Simulation summary

1. rhombohedral SrLaPSe (space group R3m): MACE-MPA-0+D3(BJ) (machine-learned potential) volume 28.6 Å³/atom
2. AgCu4NiIn2 (space group Pm): PBEsol volume 14.1 Å³/atom
3. cubic Rb₂AgRhCl₆ (space group Fm3̄m): OFR2 volume 24.4 Å³/atom
4. GeMn2F6 (space group P-31m): PBEsol volume 13.6 Å³/atom
5. hexagonal WMo₂Se₆ (space group P6̄m2), +1.5% isotropic strain within the (0001) plane: HSE06+D3 volume 21.3 Å³/atom
6. tetragonal Ti₂MnRh₂AuGa₂ (space group P4̄m2): PBEsol volume 14.0 Å³/atom
7. trigonal In₄Sn₄BiSb₃ (space group P3m1): PBEsol volume 28.8 Å³/atom
8. TiCrAl6 (space group P4/mmm): PBEsol volume 14.8 Å³/atom
9. cubic NbMo₄Co (space group F4̄3m): GAM (remark: not the ground state; doubtful) volume 16.5 Å³/atom
10. orthorhombic Ga₄N₂PAs (space group Pmm2): r²SCAN+D3(BJ) volume 20.1 Å³/atom
11. tetragonal Sc₂ZrTiCo₄ (space group P4/mmm): MACE-MPA-0 (machine-learned potential) volume 14.9 Å³/atom
12. trigonal V₂Pt₂Se₅Te₃ (space group P3m1): rVV10 volume 23.7 Å³/atom
13. orthorhombic ZnGaNO (space group Pca2₁), +1.5% [100] uniaxial strain: r2SCAN volume 11.7 Å³/atom
14. orthorhombic MoCr₂Ge (space group Ama2): r2SCAN volume 12.9 Å³/atom
15. orthorhombic In₂Se (space group Fmm2): PBEsol volume 26.1 Å³/atom
16. CrN (space group I4/mmm), +1% biaxial strain in the (110) plane: PET-OMat-S (machine-learned potential) volume 9.0 Å³/atom; vs experiment: unstrained CrN (Fm-3m): volume 8.92 Å³/atom (diffraction)